Calculated properties

As measured, La3Sn (Pm-3m) has a = 5.125 Å (diffraction).
Task: estimate the DFT (r2SCAN) result for cubic La-Sn compound La3Sn (Pm-3m, cubic).
Answer: density 6.930 g/cm³, mean nearest-neighbor separation 3.566 angstrom, cell length a 5.044 angstrom and average Sn-site bond length (12 nearest neighbors) 3.566 angstrom

In the lab, InAs (F-43m) shows a band gap of 0.35 eV (bulk).
Q: What does hybrid DFT (HSE06) give for hexagonal indium arsenide (InAs) (P63/mmc, hexagonal)?
A: The calculated band-gap energy is 0.00 eV.